Calculated properties

Crystal, Symmetry, Theory, Result, observed
Np3Te4, I-43d, r²SCAN+rVV10, "electrons per atom (filled shells, Np 6d) 2.1; electrons per atom (filled shells, Np 5f) 4.3; band centre from the Fermi level (filled shells, Np 5f) -1.55 eV; electrons per atom (filled shells, Te 5s) 1.6; band centre from the Fermi level (filled shells, Te 5s) -12.22 eV; electrons per atom (filled shells, Te 5p) 4.3", -
Ba4Cu3Al, "Pmm2, #25", r2SCAN, "electrons per atom (filled shells, Ba 5p) 6.0; band centre from the Fermi level (filled shells, Ba 5p) -14.26 eV; electrons per atom (filled shells, Cu 3d) 9.8; band centre from the Fermi level (filled shells, Cu 3d) -2.81 eV; electrons per atom (filled shells, Al 3p) 3.3; band centre from the Fermi level (filled shells, Al 3p) -1.23 eV", -
RbTl3I4, "Cmmm, #65", r²SCAN+rVV10, electron density of states mass 0.53 m_e; effective density of conduction states at 300 K 9.8e+18 per cm³; distance to the next conduction band 0.19 eV; hole mass 0.44 m_e; hole density of states mass 0.61 m_e; effective density of valence states at 300 K 1.2e+19 per cm³, -
Nb5Ga2Ge, "I4/mcm, #140", r2SCAN, mean Bader charge (Nb) 0.62 e; mean Bader charge (Ga) -0.99 e; mean Bader charge (Ge) -1.12 e, -
WNi2Pd6, "C2/m, #12", r2SCAN, states at Fermi level with spin-orbit coupling 0.89 per eV per atom, -
YIrSi, "P21/c, #14", r2SCAN, mean interband ε2 from 800 to 2500 nm 21, -
AgGe2Te3, "Immm, #71", r²SCAN+rVV10, nearest neighbours (Ge–Te) 2.89 Å; nearest neighbours (Ag–Te) 2.91 Å, -
LaHfB4, "P6/mmm, #191", r2SCAN, quadrupole coupling size (Hf) 802 MHz; highest NQR line (Hf) 172 MHz; field gradient Vzz (B) 0.34 ×10²¹ V/m²; field gradient's asymmetry (B) 0.00; quadrupole coupling size (B) 0.338 MHz; highest NQR line (B) 0.169 MHz, -
SrSnTe2, "P21/c, #14", r²SCAN+rVV10, volume 35.6 Å³ per atom, -
C32H26CoF6N4O6, "P-1, #2", r²SCAN+rVV10, "electrons per atom (filled shells, N 2p) 3.2; band centre from the valence band top (filled shells, N 2p) -6.23 eV; electrons per atom (filled shells, H 1s) 0.6; band centre from the valence band top (filled shells, H 1s) -7.37 eV; electrons per atom (filled shells, Co 3d) 7.2; band centre from the valence band top (filled shells, Co 3d) -1.82 eV", -
In2AlP3, "I-4m2, #119", GW (G0W0 from r²SCAN), calculated least direct gap 2.20 eV; quasiparticle weight at valence top 0.77; quasiparticle weight at conduction bottom 0.79; calculated band gap with spin-orbit coupling 2.18 eV; calculated least direct gap with spin-orbit coupling 2.18 eV, -
Ta3Mn8Ga, "P3m1, #156", r2SCAN, field gradient Vzz (Ga) -2.38 ×10²¹ V/m²; field gradient's asymmetry (Ga) 0.93; quadrupole coupling size (Ga) 9.85 MHz; highest NQR line (Ga) 5.59 MHz, -
Hf3Zr4, P63/m, r2SCAN, permittivity at 633 nm (ε1) -1.1; permittivity at 633 nm (ε2) 29, -
C16H20Cl2FeMnN6O2, P-1, r²SCAN+rVV10, volume 9.6 Å³ per atom, "volume = 10.28 Å³/atom (298 K, diffraction)"
K3Pd3P2, R-3m, r2SCAN, colour CIELAB (L*) 62; colour CIELAB (a*) 0.00; colour CIELAB (b*) 26; colour CIELAB (C*) 26, -
PbPtO4, "C2/m, #12", r²SCAN+rVV10, electron mass within layers 1.1 m_e; electron density of states mass 0.93 m_e; effective density of conduction states at 300 K 2.3e+19 per cm³; distance to the next conduction band 1.78 eV; hole mass 1.9 m_e; hole mass within layers 1.9 m_e, -
MnRhAu2, "P4/mmm, #123", r2SCAN, "electrons per atom (filled shells, Mn 3d) 5.4; band centre from the Fermi level (filled shells, Mn 3d) -3.08 eV; electrons per atom (filled shells, Rh 4d) 8.6; band centre from the Fermi level (filled shells, Rh 4d) -1.76 eV; electrons per atom (filled shells, Au 5d) 9.7; band centre from the Fermi level (filled shells, Au 5d) -4.70 eV", -
Sr3In8Ga3, Immm, r2SCAN, elastic constant (C44) 20.3 GPa; elastic constant (C55) 21.9 GPa; elastic constant (C66) 19.0 GPa, -
Te, "Pm-3m, #221", r²SCAN+rVV10, absorption of a small sphere in water (400 to 700 nm) 1.4 μm²/μm³; absorption of a small sphere in water (700 to 1350 nm) 0.24 μm²/μm³, -
KPbAlCl6, P312, r²SCAN+rVV10, mean electron effective mass 1.40 electron masses, -
Sr3Pd8Bi, "R3m, #160", r2SCAN, mean Bader basin volume (Sr) 17.4 Å³; mean Bader basin volume (Pd) 20.3 Å³; mean Bader basin volume (Bi) 25.6 Å³, -
C15H14O2, P-1, r²SCAN+rVV10, elastic constant (C44) 3.0 GPa; elastic constant (C55) 7.6 GPa; elastic constant (C66) 4.4 GPa; elastic constant (C14) 0.0 GPa; elastic constant (C15) -1.0 GPa; elastic constant (C16) 0.0 GPa, -
PbMnInCl5, "C2/c, #15", r²SCAN+U+rVV10, distance to the next valence band of its spin 0.05 eV, -
BaLa2Ge2S8, "Cc, #9", r²SCAN with spin–orbit coupling, valence spin splitting 14 meV; valence spin splitting coefficient α 0.08 eV Å; conduction spin splitting 0.00 meV, -